First-principles data

r²SCAN run on PtSn4 [Ccce], -0.5% uniaxial strain along [100] (remark: doubtful: the k-mesh, or the interpolation on it, may be too coarse) finished: cell parameter a = 6.429 angstrom, unit cell dimension b = 11.48 angstrom, unit cell dimension c = 6.466 angstrom; vs measured: PtSn4 (orthorhombic PtSn4, Ccce): a = 6.418, b = 11.366, c = 6.384 Å (Ccce setting, diffraction refinement, on the paper's own axes)
GGA-PBEsol run on FeCo4Mn8 [C2/m], at 8 GPa (remark: doubtful) finished: cell parameter a = 7.622 angstrom, unit cell dimension b = 3.419 angstrom, unit cell dimension c = 9.969 angstrom, crystallographic density Dx = 9.369 g/cm³, mean distance to the closest neighbouring atom = 2.401 angstrom, mean Mn-site bond distance (CN = 12) = 2.416 angstrom
r²SCAN run on Ba2LaTaO6 [P21/c] finished: cell parameter a = 6.159 angstrom, unit cell dimension b = 6.099 angstrom, unit cell dimension c = 10.54 angstrom, crystallographic density Dx = 7.084 g/cm³, mean distance to the closest neighbouring atom = 2.182 angstrom, cell angle beta (conventional cell) = 125.2 °
r²SCAN run on MgMnSi [P4/nmm] finished: cell parameter a = 3.838 angstrom, unit cell dimension c = 6.426 angstrom, crystallographic density Dx = 3.766 g/cm³, mean distance to the closest neighbouring atom = 2.542 angstrom
r²SCAN run on Hf3Si3N8 [C2], +0.5% biaxial strain in the (001) plane finished: cell parameter a = 9.314 angstrom, unit cell dimension b = 7.373 angstrom, unit cell dimension c = 6.600 angstrom, crystallographic density Dx = 7.443 g/cm³, mean distance to the closest neighbouring atom = 1.796 angstrom, minimum first-shell distance around Si = 1.695 angstrom
r²SCAN run on Pb7S5Se2 [R-3m], at 4 GPa finished: cell parameter a = 4.178 angstrom, unit cell dimension c = 71.59 angstrom, crystallographic density Dx = 8.142 g/cm³, mean distance to the closest neighbouring atom = 2.947 angstrom
r²SCAN run on CrMn3Ni2 [Amm2] finished: cell parameter a = 4.028 angstrom, unit cell dimension b = 2.415 angstrom, unit cell dimension c = 12.99 angstrom, crystallographic density Dx = 8.786 g/cm³, mean distance to the closest neighbouring atom = 2.413 angstrom, minimum first-shell distance around Mn = 2.408 angstrom
GGA-PBEsol run on DyCoAl2 [Cmcm] finished: cell parameter a = 4.032 angstrom, unit cell dimension b = 9.514 angstrom, unit cell dimension c = 7.046 angstrom, crystallographic density Dx = 6.769 g/cm³, mean distance to the closest neighbouring atom = 2.508 angstrom
rVV10 run on C5H10N2O5 [C2/c], at 0.5 GPa finished: cell parameter a = 18.83 angstrom, unit cell dimension b = 6.414 angstrom, unit cell dimension c = 6.126 angstrom, crystallographic density Dx = 1.599 g/cm³, mean distance to the closest neighbouring atom = 1.109 angstrom, minimum first-shell distance around N = 1.021 angstrom; vs measured: C5H10N2O5 (C2/c): a = 18.725, b = 6.512, c = 6.421 Å (150 K, X-ray diffraction, on the paper's own axes)
r2SCAN+rVV10 run on Ge2MnTe4 [R-3m] finished: cell parameter a = 3.997 angstrom, unit cell dimension c = 41.35 angstrom, crystallographic density Dx = 6.189 g/cm³, mean distance to the closest neighbouring atom = 2.761 angstrom, minimum first-shell distance around Mn = 2.769 angstrom, first-shell Mn bond distance (max.) = 2.769 angstrom
HSE run on Cs3TaO4 [Imm2] finished: cell parameter a = 6.679 angstrom, unit cell dimension b = 9.175 angstrom, unit cell dimension c = 7.087 angstrom, crystallographic density Dx = 4.922 g/cm³, mean distance to the closest neighbouring atom = 2.217 angstrom
GGA-PBEsol run on BaPbZr2O6 [Amm2] finished: cell parameter a = 8.317 angstrom, unit cell dimension b = 5.881 angstrom, unit cell dimension c = 5.952 angstrom, crystallographic density Dx = 7.106 g/cm³, mean distance to the closest neighbouring atom = 2.161 angstrom